Ge1 I3 Na1 (P2<sub>1</sub>/m, no. 11) / DFT (PBEsol) (remark: doubtful: it relaxed to a cell whose proportions differ from the given one's by over 8%) / enthalpy of formation: -0.96 eV/atom
Cd1 Mg1 S4 Zn2 (P3m1, no. 156) / SevenNet-0 (machine-learned potential) / G<sub>Hill</sub>: 22.32 GPa / Young's modulus (Voigt–Reuss–Hill average): 59.50 GPa / elastic tensor component C<sub>11</sub>: 89.97 GPa / elastic tensor component C<sub>12</sub>: 46.17 GPa / elastic tensor component C<sub>13</sub>: 40.12 GPa / elastic tensor component C<sub>33</sub>: 101.6 GPa
HfNb4C2N3 (R-3m) / r2SCAN meta-GGA (remark: doubtful: it includes the strain energy of another functional's geometry) / enthalpy of formation: -1.08 eV/atom
CaTa2V2O11 (R-3m) / r2SCAN meta-GGA / net spin moment: 0.00 Bohr magnetons per atom
alpha-MnTe (P63/mmc), -1% biaxial strain in the (0001) plane / DFT-LDA / volume: 21.2 Å³/atom; vs observed: unstrained MnTe (P63/mmc): volume = 26.62 Å³/atom (diffraction)
Mg3O2S (P-3m1) / SevenNet-0 (machine-learned potential) / enthalpy of formation: -2.08 eV/atom
RbCuTe (P4/nmm) / PET-OMAD-S (machine-learned potential) (remark: without LO-TO splitting) / ω<sub>max</sub>(Γ): 136 cm^-1
Mn1 Ni1 P1 (P-62m, no. 189), +3% biaxial strain in the (0001) plane, other dimensions held / DFT-LDA / mean nearest-neighbor separation: 2.260 angstrom / distance from manganese to the closest atom in its first coordination shell: 2.335 angstrom / largest Mn–ligand distance in the first coordination shell: 2.659 angstrom
S4 Sn1 W1 (Imma, no. 74) / r2SCAN meta-GGA / volume: 22.9 Å³/atom
MoSi4C5 (P3m1), +1.5% uniaxial strain along [0001] / MACE-MPA-0 (machine-learned potential) / strain energy E<sub>s</sub>: 2.935 meV per atom / uniaxial stress (+ tensile, − compressive): 5.797 GPa
S4 Sn1 Ti1 (P-3m1, no. 164), +1.6% biaxial strain in the (0001) plane / PBEsol0 / calculated electronic band gap: 1.63 eV
Nb1 O6 Sn1 Sr2 (Pmm2, no. 25) / PW91 / enthalpy of formation: -2.60 eV/atom
Se (Pmma, no. 51), +1.5% biaxial strain in the (010) plane, other dimensions held / DFT (PBEsol) / mean nearest-neighbor separation: 2.647 angstrom / distance from selenium to the closest atom in its first coordination shell: 2.647 angstrom / largest Se–ligand distance in the first coordination shell: 3.100 angstrom
Al3 Ni2 (P4/mmm, no. 123) / revTPSS / N(E) within ~0.2 eV of E<sub>F</sub>: 0.427 states/eV per atom
C1 Ge9 (Cm, no. 8) / GFN1-xTB (tight binding) / volume: 21.7 Å³/atom
In1 Pb2 Se5 Y1 (Cmc2<sub>1</sub>, no. 36) / DFT-LDA / orientationally averaged effective hole mass (harmonic average): 0.386 m_0